## V10Ge3Si3 (#189)
r²SCAN results
density of states within about 0.4 eV of the Fermi level: 0.731 states/eV per atom

## Sn5Ge3 (#8), under uniaxial strain of +3% in the [010] direction
LDA results
density of states within about 0.2 eV of the Fermi level: 0.099 states/eV per atom

## CuGaSe2 (I41/amd)
LDA results
energy of formation: -0.27 eV per atom
measured: CuGaSe2 (I-42d): formation enthalpy = -316.6 kJ/mol, or -0.8203 eV/atom

## FePd4 (R-3m)
EAM (force field) results
lowest optical phonon at the zone centre (negative if imaginary): 54.09 cm⁻¹

## antimony trisulfide (Sb2S3), freestanding sheet, strained +1.6% along both in-plane axes
GGA-PBE results
electron affinity: 4.56 eV

## akimotoite (magnesium metasilicate) (#148), +2% [0001] uniaxial strain, lateral dimensions fixed
rigid-ion Morse (force field) results
lowest optical phonon at the zone centre (negative if imaginary): 178.9 cm⁻¹

## GeSi2N4 (#9), under uniaxial strain of +1% in the [010] direction
GGA-PBE results
mean electron mass: 0.42 electron masses

## CuCo7Ta4 (#12), -1% (100) biaxial strain
AM05 results
density of states within about 0.4 eV of the Fermi level: 1.333 states/eV per atom
energy relative to the unstrained cell: 4.209 meV/atom
mean in-plane stress, positive in tension: -5.750 GPa

## SnCu2Li2S4 (#121)
GGA-PBEsol results
hole mass (harmonic mean over directions): 0.234 m_e

## GeSi4 (#160), -1.5% (0001) biaxial strain
GFN1-xTB (tight binding) results
hole mass (harmonic mean over directions): 0.279 m_e
energy relative to the unstrained cell: 5.656 meV/atom
mean in-plane stress, positive in tension: -2.762 GPa

## FeMn2Te3 (#167), -1.5% (0001) biaxial strain
GGA-PBEsol results
lattice constant a: 6.998 Å
lattice constant c: 15.74 Å
density: 8.185 g/cm³
mean distance to the nearest neighbour: 2.634 Å
shortest distance from Te to its first shell of neighbours: 2.658 Å
longest distance from Te to its first shell of neighbours: 2.708 Å

## AlGaMgO4 (#74), under uniaxial strain of -0.8% in the [100] direction
GGA-PBEsol results
volume: 9.9 Å³ per atom

## CdPbSSe (#156)
HSE06@PBE results
theoretical band gap: 1.13 eV

## Pt4GeSi (#12)
GGA-PBE results
density of states within about 0.2 eV of the Fermi level: 0.249 states/eV per atom

## ZrSnSe4, sheet, +1.2% uniaxial strain in its plane, at right angles to a shortest lattice vector
GGA-PBE results
density of states within about 0.2 eV of the Fermi level: 0.192 states/eV per atom

## Bi2Te3 (R-3m), -0.75% biaxial strain in the (0001) plane
HSE06@PBE results
theoretical smallest direct gap: 0.555 eV
measured: unstrained Bi2Te3 (R-3m): smallest direct gap = 0.18 eV

## ZrTa2C3 (P2/m)
GGA-PBEsol results
density of states within about 0.4 eV of the Fermi level: 0.290 states/eV per atom
energy relative to the P21/m order: 15.66 meV/atom

## Sr2PbTiO6 (P4mm)
GGA-PBE results
energy of formation: -2.36 eV per atom

## tiemannite (mercury selenide), -0.75% (001) biaxial strain
GGA-PBEsol results
lowest optical phonon at the zone centre (negative if imaginary): 125.4 cm⁻¹

## tungsten diselenide (WSe2), freestanding sheet
r²SCAN results
lattice constant a: 3.314 Å
mean distance to the nearest neighbour: 2.534 Å
height between the outermost atoms: 3.322 Å
shortest distance from Se to its first shell of neighbours: 2.534 Å
longest distance from Se to its first shell of neighbours: 2.534 Å

## CdMg3STe3 (Pmm2)
GGA-PBE results
density: 3.947 g/cm³
mean distance to the nearest neighbour: 2.663 Å
lattice constant a: 4.478 Å
lattice constant b: 9.004 Å
lattice constant c: 6.263 Å
mean distance from the Mg site to its 4 nearest neighbours: 2.714 Å

## HZO (HfZrO4) (#59), +1.5% (001) biaxial strain
r²SCAN results
longest distance from O to its first shell of neighbours: 2.085 Å
strain normal to the (001) plane: -0.585 %

## ilmenite-type nickel titanate
GGA-PBE results
volume: 10.2 Å³ per atom
measured: volume = 10.08 Å³/atom (diffraction)

## strontium hafnate (SrHfO3) (#221), at the lattice parameters of SrTiO3
r²SCAN+SOC results
theoretical smallest direct gap: 4.338 eV
measured: SrHfO3 (Pnma): band gap = 6.1 eV (film, spectroscopic ellipsometry)

## CoRu2 (#164)
GGA-PBE results
lattice constant a: 2.654 Å
lattice constant c: 6.370 Å
density: 11.16 g/cm³
mean distance to the nearest neighbour: 2.598 Å

## TaVO4 (P-421m)
GGA-PBEsol results
density of states within about 0.4 eV of the Fermi level: 0.340 states/eV per atom
spin polarisation near the Fermi level: 92.81 %

## In2GaP2Bi (P3m1)
PET-MAD-S 1.6 (machine-learned potential) results
bulk modulus: 56 GPa

## Hf2TiSnS8, sheet
GGA-PBEsol results
lattice constant a: 3.551 Å
lattice constant b: 12.38 Å
mean distance to the nearest neighbour: 2.479 Å
height between the outermost atoms: 3.110 Å
shortest distance from S to its first shell of neighbours: 2.372 Å
longest distance from S to its first shell of neighbours: 2.630 Å

## In3GaSb4 (P-43m)
LDA results
energy of formation: -0.11 eV per atom

## cadmium pyroantimonate (Cd2Sb2O7) (#227)
HSE06@PBE results
theoretical band gap: 2.13 eV

## perovskite-type Mn4C, at the lattice parameters of Mn4N
GGA-PBEsol results
remark: doubtful: the run may have ended in a false, metastable or unconverged electronic or spin state
net moment: 0.00 μB per atom

## SrK4Se2F2 (#123)
PBE+D3(BJ) results
hole mass (harmonic mean over directions): 2.347 m_e